DFT results

In2GeTe4 (space group I-4, No. 82) by r2SCAN+rVV10 => computed band gap 0.75 eV
Hf2SiO6 (space group P2/c, No. 13) by r2SCAN meta-GGA => computed band gap 5.07 eV
WAs (space group Pnma, No. 62) by r2SCAN+rVV10 => computed band gap 0.00 eV
IrCd3O6 (space group R-3, No. 148) by HSE06 hybrid DFT => computed band gap 1.61 eV
beryllium oxide (space group Pa-3, No. 205) by HSE06 hybrid DFT => computed band gap 7.54 eV [experiment: BeO (P63mc): band gap = 10.5 eV]
Zr2K2Rb4Se2BrClF8 (space group P4mm, No. 99) by r2SCAN meta-GGA => computed band gap 3.99 eV
Cs8AuTl3In5Ga3 (space group R-3) by r2SCAN+rVV10 => computed band gap 0.76 eV
Li2Cu2O3 (space group C2) by r2SCAN+U => computed band gap 0.00 eV
AlF3 (space group P6322) by HSE06 hybrid DFT => computed band gap 10.51 eV [experiment: AlF3 (R-3c): band gap = 11.0 eV (approximate value)]
Al2CuNi3Ta2 (space group Pn-3m, No. 224) by r2SCAN meta-GGA => computed band gap 0.00 eV
DyVO4 (space group P21/c) by HSE06 hybrid DFT (remark: 4f levels left out) => computed band gap 4.90 eV [experiment: DyVO4 (I41/amd): band gap = 3.65 eV (powder, diffuse reflectance)]
PO2F (space group P212121) by r2SCAN+rVV10 => computed band gap 6.51 eV
BeB2O4 (space group R-3, No. 148) by HSE06 hybrid DFT => computed band gap 9.61 eV
RhZrSbSe5 (space group P2/m) by r2SCAN+rVV10 => computed band gap 0.00 eV
Sr3B14F6 (space group Cmcm, No. 63) by HSE06 hybrid DFT => computed band gap 1.22 eV
molybdenum dibromide dioxide (space group Cc, No. 9), spin polarization neglected by r2SCAN+D4 => computed band gap 1.58 eV